{"compound": "Bi2Sb4Se6Te3", "system": "isolated sheet, +2.4% biaxial strain in its plane", "method": "HSE06@PBE", "calculated min. direct gap [eV]": 1.308}
{"compound": "YAlTaNbO8", "space_group": "P2", "system": "+2% uniaxial strain along [010]", "method": "PBE0@PBE", "calculated min. direct gap [eV]": 6.216}
{"compound": "rhombohedral ordered AlAs0.5Sb0.5", "space_group": "R3m", "system": "+1% biaxial strain in the (11-20) plane", "method": "r2SCAN+rVV10", "calculated min. direct gap [eV]": 0.765}
{"compound": "AlN", "system": "+3.38% shear strain between [1-100] and [0001]", "method": "GW (G0W0@PBE)", "calculated min. direct gap [eV]": 5.592, "experiment": "unstrained AlN (wurtzite, P63mc): band gap 6.2 eV (300 K, direct)"}
{"compound": "Ta3NbO10", "space_group": "Pm", "method": "GGA-PBE", "calculated min. direct gap [eV]": 2.799}
{"compound": "YInAlN3", "space_group": "P4mm", "method": "r2SCAN meta-GGA", "calculated min. direct gap [eV]": 0.716}
{"compound": "wurtzite GaAs", "space_group": "P6_3mc", "system": "+1.5% biaxial strain in the (0001) plane, other dimensions held", "method": "HSE06 hybrid DFT", "calculated min. direct gap [eV]": 1.081, "experiment": "unstrained GaAs (zincblende, F-43m): band gap 1.42 eV (300 K, spectroscopic ellipsometry)"}
{"compound": "defect chalcopyrite CdGa2Se4", "system": "+2% biaxial strain in the (110) plane", "method": "r2SCAN meta-GGA", "calculated min. direct gap [eV]": 1.768, "experiment": "unstrained CdGa2Se4 (I-4): smallest direct gap 2.41 eV (direct, optical absorption)"}
{"compound": "monoclinic MoSeTe", "space_group": "Pm", "system": "+0.5% uniaxial strain along [001]", "method": "HSE06@PBE", "calculated min. direct gap [eV]": 1.232}
{"compound": "wurtzite MgTe", "method": "HSE06 hybrid DFT", "calculated min. direct gap [eV]": 3.279, "experiment": "band gap 3.49 eV (β, wurtzite, direct)"}
{"compound": "orthorhombic Zn2HgTe3", "space_group": "Imm2", "method": "GGA-PBE", "calculated min. direct gap [eV]": 0.294}
{"compound": "tetragonal LaCuOTe", "space_group": "P4/nmm", "method": "HSE06 hybrid DFT", "calculated min. direct gap [eV]": 2.264, "experiment": "band gap 2.31 eV (P4/nmm, 298 K, bulk)"}